DFT results

* B2Te5 in I4/m: revPBE me* 0.37 m_0
* baddeleyite (ZrO2), -1% uniaxial strain along [001]: DFT-LDA a 5.088 angstrom, length of lattice vector b 5.208 angstrom, length of lattice vector c 5.191 angstrom, mass per unit volume 6.027 g/cm^3, mean NN distance 2.072 angstrom, smallest first-neighbour distance of zirconium 2.042 angstrom; vs experiment: ZrO2 (monoclinic (baddeleyite), P21/c): a = 5.145, b = 5.208 Å (on the paper's own axes); unstrained ZrO2 (baddeleyite, P21/c): density 5.89 g/cm³
* MgZnO2 in P4/mmm, +1% biaxial strain in the (001) plane: DFT (PBE) a 3.071 angstrom, length of lattice vector c 4.252 angstrom, mass per unit volume 5.040 g/cm^3, mean NN distance 2.126 angstrom, smallest first-neighbour distance of magnesium 2.126 angstrom, longest Mg bond length in the first coordination shell 2.171 angstrom
* ordered W0.25Mo0.75O2 in Pmm2, orthorhombic: DFT-LDA me* 0.64 m_0